Simulation summary

Within DFT (PBE), triclinic Sc₂Hf₅O₁₃ in P1, #1 is found to have a cell volume per atom of 11.6 Å³/atom.

Within DFT (r2SCAN), tetragonal Rh₃PdHg₄Tl₂ in I4/mcm, #140 is found to have a cell volume per atom of 19.7 Å³/atom.

tetragonal NaPuBi₂ in P4/mmm, #123 was studied in hybrid DFT (HSE06), where its cell volume per atom equals 29.5 Å³/atom.

cubic KSmTe₂ in Fd3̄m, #227 (no spin) was studied in DFT (PBE), where its cell volume per atom equals 36.9 Å³/atom.

Within DFT (r2SCAN), tetragonal platinous sulfide (no spin) is found to have a cell volume per atom of 18.7 Å³/atom. As measured, PtS (P42/mmc) has a volume of 18.36 Å³/atom (diffraction).

triclinic Na₂CuFe₃O₈ in P1, #1 was studied in DFT (r2SCAN), where its cell volume per atom equals 11.5 Å³/atom.

Within r²SCAN+rVV10, tetragonal BaBe₂N₂ in I4/mmm, #139 is found to have a cell volume per atom of 10.8 Å³/atom.

Within r²SCAN+rVV10, triclinic Tl₂PS₃ in P1̄, #2 (no spin) is found to have a cell volume per atom of 26.0 Å³/atom. When Tl2PS3 (Pbca) is measured, the volume is 25.91 Å³/atom (diffraction).